Computed values

| Compound | Symmetry | Case | Method | Calculated lowest direct band-gap energy E_dir [eV] | experiment |
|---|---|---|---|---|---|
| CdMg3S4 | P3m1 | - | GGA-PBEsol | 2.212 | - |
| NaSnP | P63mc | +3% biaxial strain in the (10-10) plane, other dimensions held | HSE06 hybrid DFT | 1.380 | - |
| B3 beryllium selenide | - | -1.2% uniaxial strain along [111] | GGA-PBEsol | 4.242 | unstrained BeSe (zincblende, F-43m): smallest direct gap 5.5 eV (direct gap at zone centre) |
| lead zirconate titanate 50/50 (Pb2ZrTiO6) | R3m | +1.6% biaxial strain in the (0001) plane | HSE06 hybrid DFT | 4.177 | - |
| zinc dichloride (ZnCl2) | - | two-dimensional (2D) nanosheet | HSE06@PBE | 6.133 | - |
| WMoS4 | - | two-dimensional (2D) nanosheet, +0.75% uniaxial strain along a shortest lattice vector | HSE06 hybrid DFT | 2.195 | - |
| La2PbS4 | I-42d | -2.4% biaxial strain in the (110) plane, other dimensions held | GGA-PBEsol | 2.147 | - |
| BeY3PS4 | P-43m | - | GGA-PBE | 1.730 | - |
| dicalcium germanide (Ca2Ge) | Fm-3m | - | DFT-LDA | 0.474 | - |
| tungstic oxide (WO3) | Pm-3m | +1.5% biaxial strain in the (001) plane | GGA-PBE | 1.534 | unstrained WO3 (P21/c): smallest direct gap 3.5 eV (direct optical gap, photoelectrochemical) |
| MoSeTe | P-3m1 | - | HSE06@PBE | 1.819 | - |
| GaAlO3 | R32 | +1.5% biaxial strain in the (0001) plane, other dimensions held | HSE06@PBE | 5.519 | GaAlO3 (alloy, R-3c): band gap 6.45 eV (film, XPS energy-loss onset) |
| NaBiTi2O6 | P4mm | +0.5% biaxial strain in the (001) plane | DFT-LDA | 2.314 | unstrained Bi0.5Na0.5TiO3 (rhombohedral perovskite, R3c): band gap 3.07 eV (powder, UV-vis absorption) |
| SnGeS3Se | Ima2 | +3% biaxial strain in the (001) plane | PBE0 | 1.601 | - |
| Si2CN4 | Aea2 | - | PW91 | 4.167 | - |
| Sc2InAlO6 | P-6m2 | - | GGA-PBEsol | 2.742 | - |
| SnSb2Te4 | - | two-dimensional (2D) nanosheet | GGA-PBEsol | 0.675 | - |
| calcium monotelluride (CaTe) | F-43m | - | DFT-LDA | 2.984 | - |
| bismuth oxyselenide (Bi2O2Se) | I4/mmm | - | GW (G0W0 from PBE) | 2.078 | - |
| GaAl3AsSb3 | Cm | +2% biaxial strain in the (100) plane, other dimensions held | GLLB-SC | 0.786 | - |
| hexagonal diamond (carbon) | - | -0.8% biaxial strain in the (0001) plane | PBE0@PBE | 7.101 | unstrained C (diamond, Fd-3m): smallest direct gap 7.4 eV (300 K) |
| dipotassium trisulfide (K2S3) | Pnma | - | HSE06@PBE | 2.325 | - |
| Sr3PSb | Pmm2 | - | HSE06@PBE | 0.809 | - |
| SnSi2C3 | I-4m2 | -2.4% biaxial strain in the (001) plane | PBE+D3(BJ) | 1.747 | - |